Simulation summary

compound	symmetry	case	expt.	method	theoretical widest gap near the Fermi level [eV]	theoretical gap between filled and empty levels [eV]
orthorhombic GeMgN2	No. 33	Si substitutional on Ge, 1 in 8	GeMgN2 (Pna21): band gap = 4.28 eV (film, optical transmittance)	DD-PBE0	4.844	4.844
Hg2SSe5Te2Zn6	No. 1	far pair	-	HSE06 hybrid DFT	1.120	1.120
SiBiTe3	-	sheet	-	HISS	2.276	2.276
Ba5Bi2O2	No. 12	Te substitutional on Bi, 1 in 8	-	HSE06 hybrid DFT	1.313	0.000